Calculated properties

Compound, Symmetry, System, Functional, Remark, Highest phonon wavenumber at q = 0 (without LO–TO splitting) [cm⁻¹], observed
Ni3Ag, Pm-3m, -, PBEsol, without LO-TO splitting, 269, -
monoclinic La2TaNbSe8, "C2, no. 5", with the lattice vectors of Lu2TaNbSe8, PBEsol, without LO-TO splitting, 291, -
Cs2VI3F, Immm, +3% uniaxial strain along [010], PBEsol, without LO-TO splitting, 309, -
trigonal NaInRuH6, "P312, no. 149", -, PBEsol, without LO-TO splitting, 1981, -
BiInTe3, P21/m, -, PBEsol, without LO-TO splitting, 186, -
hexagonal TiAgZn, "P-6m2, no. 187", with the lattice vectors of HfAgZn, HSE06, without LO-TO splitting, 171, -
trigonal Sn3Se4Te2, "P-3m1, no. 164", +1.6% uniaxial strain parallel to [11-20], LDA, doubtful: it relaxed to a cell whose proportions differ from the given one's by over 8%; without LO-TO splitting, 219, -
tetragonal In4GaP4As, "I-4m2, no. 119", at 2 GPa, r2SCAN, without LO-TO splitting, 351, -
monoclinic Sr2N2Cl, "C2/c, no. 15", -, PBEsol, without LO-TO splitting, 1290, -
orthorhombic B4PAsSb2, "Amm2, no. 38", +1.5% (010) biaxial strain, r2SCAN, without LO-TO splitting, 689, -
tetragonal TaAs, "I41md, no. 109", "uniaxially strained by +1.5% along [001], zero transverse strain", r2SCAN, without LO-TO splitting, 252, "TaAs (I41md): highest zone-centre phonon 261 cm⁻¹ (at room temperature, by polarised Raman scattering, on a single crystal)"
SnHfSi2O8, Cmm2, -, PET-OMAD-S (machine-learned potential), without LO-TO splitting, 858, -
monoclinic LaYSc2Au4Ga4, "C2/m, no. 12", -, PBEsol, without LO-TO splitting, 243, -
hexagonal Hf2GaN, "P63/mmc, no. 194", -, HISS, without LO-TO splitting, 555, -
hexagonal GaAl2N3, "P63mc, no. 186", at 16 GPa, r2SCAN, without LO-TO splitting, 930, -
tetragonal In2Al2P3As, "P-4m2, no. 115", with the lattice vectors of In2Ga2P3As, HSE12s, without LO-TO splitting, 431, -
LuNi2Si2, I4/mmm, "+2% uniaxial strain along [100], other dimensions held", PET-OMat-S (machine-learned potential), without LO-TO splitting, 424, -
hexagonal Ta2NbN3, "P-62c, no. 190", -, PET-OMat-S (machine-learned potential), without LO-TO splitting, 664, -
Na2Cd2SSe2, C2/m, -, r2SCAN, without LO-TO splitting, 323, -
hexagonal LaAgSb, "P-6m2, no. 187", -, r2SCAN, without LO-TO splitting, 183, -
Nb2CSi, Pmm2, -, PBEsol, without LO-TO splitting, 600, -
orthorhombic SrCaBeP2, "Cmc21, no. 36", -, PBEsol, without LO-TO splitting, 447, -
CaScCu2Ga2, P-3m1, -, PBEsol, without LO-TO splitting, 246, -
wurtzite CdTe, P63mc, -0.5% uniaxial strain along [0001], CHGNet 0.3.0 (machine-learned potential), without LO-TO splitting, 106, unstrained CdTe (F-43m): highest zone-centre phonon 141 cm⁻¹ (Raman scattering)
tetragonal MgCd2HgTe4, "P-42m, no. 111", -, LDA, without LO-TO splitting, 255, -
trigonal LiSrRhF6, "P312, no. 149", -, PBEsol, without LO-TO splitting, 543, -
tetragonal VMoN, "P4/nmm, no. 129", with the lattice vectors of NbMoN, PBEsol, without LO-TO splitting, 629, -
tetragonal Li2AgAsS4, "I-42m, no. 121", +1.5% (100) biaxial strain, r2SCAN, without LO-TO splitting, 392, -
rhombohedral Sc3In3GaN7, "R3m, no. 160", "(0001) in-plane biaxial strain of +1%, no out-of-plane cell relaxation", PBEsol, without LO-TO splitting, 619, -
orthorhombic YCo, "Cmcm, no. 63", with the lattice vectors of YGe, HSE06, doubtful; without LO-TO splitting, 271, -
orthorhombic CuAg, "Pmmn, no. 59", -, EAM (force field), without LO-TO splitting, 202, -
ZrRhCo4, F-43m, -, PBEsol, without LO-TO splitting, 352, -